Calculated properties

crystal & space group & system & experiment & theory & result \\
\hline
Ca4IrO6 & R-3c & - & volume 12.59 Å³/atom (293 K, diffraction) & r²SCAN & volume per atom 12.7 Å³ per atom \\
ordered Hf1.5Zr0.5O3 & Cmm2 & - & - & r²SCAN & magnetization M 0.00 Bohr magnetons per atom \\
KPdNb3O9 & Pnc2 & point defect N_O & - & the study of a defect (r2SCAN, against HSE06's band edges) & defect formation energy at mid-gap under the most favorable growth conditions 3.81 eV \\
CoPt8 & I4/mmm & - & - & r²SCAN & volume per atom 14.9 Å³ per atom \\
SrTiF6 & Fm-3m & - & - & HSE & theoretical energy gap 7.16 eV \\
AcB6 & Pm-3m & - & - & r²SCAN & magnetization M 0.00 Bohr magnetons per atom \\
SnV16S24 & P-1 & - & - & r2SCAN, with faces that a learned potential relaxed and DFT didn't & formation energy of a 5 nm nanoparticle from MLIP-relaxed slabs (no DFT relaxation) -1.106 eV atom⁻¹ \\
Li2CuPS4 & I-4 & - & - & r²SCAN & formation energy from the elements -0.84 eV atom⁻¹ \\
Mg2S2Cl3 & P-1 & - & - & r2SCAN+rVV10 & self-trapping energy for holes 0.79 eV; single-particle level of the hole polaron measured from the VBM 1.62 eV \\
Rb3Sc8S12 & P-3m1 & - & - & r2SCAN+rVV10 & bulk modulus B 58 GPa \\
L12 Pt3Ga & - & - & - & r²SCAN & magnetization M 0.00 Bohr magnetons per atom \\
lead metaborate (PbB2O4) & Pccn & - & - & r²SCAN & theoretical energy gap 3.87 eV \\
ordered Cs0.5K0.5Si & P23 & - & - & r²SCAN & crystallographic density Dx 2.67 g/cm^3; energy relative to competing phases 15 meV per atom; crystal binding energy relative to isolated atoms 2.86 eV atom⁻¹ \\
CuScHf3Ge4Se12 & P21 & scheme: MBD-FI, parts: layers & - & HSE06+MBD-FI (on r2SCAN+D4's structures) & exfoliation energy at the HSE06+MBD-FI level 29.3 meV/Å^2 \\
Cs2Pt(TeO3)Cl2 & P-1 & - & - & HSE & theoretical direct band gap 3.18 eV \\
magnesium indium selenide (MgIn2Se4) & I-4 & - & - & r²SCAN & modulus of elasticity in shear 16 GPa; elastic modulus 41 GPa \\